DFT results

1. W$_2$MoS$_6$, 2D sheet: PBEsol ionization potential 5.82 eV
2. Ga$_2$BP$_3$ (Cc), Se substituting for P (site 2 of 3), substitution level 1/18: LDA unit-cell parameter a 6.212 angstrom, lattice parameter b 10.93 angstrom, unit cell dimension c 6.130 angstrom, mean dopant–nearest-neighbour distance 2.117 angstrom, relative variation of the volume per atom 0.687 %
3. Hf$_2$ZrNbO$_8$ (C222): r2SCAN electronic density of states near the Fermi level (within about 0.4 eV) 0.314 states/eV per atom
4. zinc-blende gallium nitride(110) slab, 8.0 Å thick: PBE0@PBE E$_{vac}$ − E$_{CBM}$ 3.72 eV; vs experiment: GaN (P63mc): electron affinity = 4.1 eV (n-type)
5. beta-silicon nitride: r2SCAN (remark: doubtful: it includes the strain energy of another functional's geometry) ΔH$_f$ -1.33 eV/atom; vs experiment: formation enthalpy = -828 kJ/mol (powder, 298.15 K, fluorine combustion calorimetry)
6. Pb$_2$SnSe$_2$Te(100) slab (Imm2), 8.7 Å thick: PBEsol surface energy per unit area 0.29 J/m²
7. InGa$_2$As$_2$Sb(11$\bar{2}$0) slab (P3m1), 8.4 Å thick: PBEsol surface energy per unit area 0.54 J/m²
8. CoCu3 (Pm-3m): AM05 largest local spin magnetic moment μ$_{spin}$ 1.410 Bohr magnetons
9. Cu$_3$HgC (R$\bar{3}$m), In substituting for Hg, substitution level 1/7: PBE substitution energy E$_{sub}$ -0.04 eV
10. niobium disulfide (NbS$_2$), neutral vacant Nb site in a sheet, 36 atoms per supercell: PBE out-of-plane distance between the outermost atoms 3.322 angstrom, average displacement of first-nearest-neighbor atoms away from the defect site 0.192 angstrom, maximum host-atom displacement Δr$_{max}$ 0.195 angstrom
11. HfZr$_3$O$_8$ (I$\bar{4}$2m), Nb substituting for Zr (site 1 of 2), substitution level 1/12: r2SCAN substitution energy E$_{sub}$ 3.33 eV
12. Na5ReO6 (C2/m): PBEsol unit-cell parameter a 5.676 angstrom, lattice parameter b 9.728 angstrom, unit cell dimension c 5.598 angstrom; vs experiment: a = 5.688, c = 5.607 Å (on the paper's own axes)
13. Fe$_2$Co$_2$PdPtNi$_2$ (R3m): MACE-MPA-0 (machine-learned potential) cell volume per atom 12.7 A^3/atom
14. Na3PaF8 (I4/mmm), O substituting for F, 12.5% O: LDA computed largest gap near E$_F$ 3.004 eV, computed energy gap between occupied and unoccupied states 0.000 eV
15. rock-salt lithium chloride(001) slab (Fm$\bar{3}$m), 12.9 Å thick: PW91 (remark: doubtful: it includes the strain energy of another functional's geometry) surface energy per unit area 0.13 J/m²
16. AuCrO$_2$ (R$\bar{3}$m), Zn substituting for Au, with 25% zinc: WC (remark: doubtful: the moment doesn't fit the electron count, so bands are partly filled on this k-mesh) total spin moment m$_s$ of the cell 11.47 Bohr magnetons, largest local spin magnetic moment μ$_{spin}$ 2.794 Bohr magnetons
17. MoVS$_3$Se (P3m1), Ga substituting for vanadium, substitution level 1/4: PBE+D3(BJ) unit-cell parameter a 3.196 angstrom, unit cell dimension c 12.12 angstrom, average distance from the impurity site to the 6 nearest atoms 2.515 angstrom, relative variation of the volume per atom 1.774 %
18. magnesium silicon nitride (MgSiN$_2$) (P3m1), neutral vacant Si site, 36-site supercell, all Δμ = 0 relative to the elemental phases: SevenNet-0 (machine-learned potential) defect formation energy 6.93 eV
19. GeSn2N4 (I-42d): PBEsol cell volume per atom 12.8 A^3/atom
20. Ta$_2$VC$_3$(010) slab (Immm), 8.7 Å thick: PET-OMAD-S (machine-learned potential) surface energy per unit area 1.46 J/m²
21. Al2PSb (Pm): PET-MAD-S 1.6 (machine-learned potential) ΔH$_f$ -0.43 eV/atom
22. InGaAl2Sb4 (P222), Ti substituting for Al (6-fold site), 1 in 8: r2SCAN substitution energy E$_{sub}$ -0.19 eV
23. Hf$_5$ZrN$_6$ (C2/m): PBEsol cell volume per atom 11.4 A^3/atom
24. hafnium indium carbide MAX phase, Sn substituting for In, doped with 12.5% tin, biaxially strained by +1.5% in the ordered crystal's own (0001) plane: WC electronic density of states near the Fermi level (within about 0.4 eV) 0.263 states/eV per atom
25. HfTiO4 (P21/m), (010) surface, 3.8 Å film: PBEsol+U E$_{vac}$ − E$_{CBM}$ 3.24 eV
26. W2Mo (I4/mmm), (001) surface, 14.2 Å film: PBEsol electronic density of states near the Fermi level (within about 0.2 eV) 0.811 states/eV per atom
27. lanthanum yttrium oxide (LaYO$_3$) (P$\bar{3}$m1), (11$\bar{2}$0) surface plane, 7.5 Å thick: r2SCAN ionization potential 4.30 eV
28. TiNbGe$_2$(100) slab (Cmmm), 7.2 Å thick: PBEsol nearest-neighbor distance averaged over all atoms 2.609 angstrom, slab thickness between the outermost nuclei 5.613 angstrom, shortest interatomic distance 2.546 angstrom
29. La$_6$TiVO$_{12}$ (P$\bar{6}$2m): HSEsol largest local spin magnetic moment μ$_{spin}$ 1.808 Bohr magnetons
30. InGaMgO$_4$(11$\bar{2}$0) slab (R3m), 6.7 Å thick: r2SCAN E$_{vac}$ − E$_{CBM}$ 3.98 eV
31. Ge$_3$Si$_3$N$_8$ (P$\bar{6}$), neutral vacant Ge site, 28 atoms per supercell: RPBE (remark: doubtful: the moment doesn't fit the electron count, so bands are partly filled on this k-mesh) total spin moment m$_s$ of the cell 3.185 Bohr magnetons, largest local spin magnetic moment μ$_{spin}$ 0.514 Bohr magnetons
32. GeSb$_2$Se$_2$Te$_2$ (R3m): rev-vdW-DF2 unit-cell parameter a 4.153 angstrom, unit cell dimension c 40.06 angstrom, ρ 6.072 g/cc, nearest-neighbor distance averaged over all atoms 2.904 angstrom, mean interlayer distance 13.35 angstrom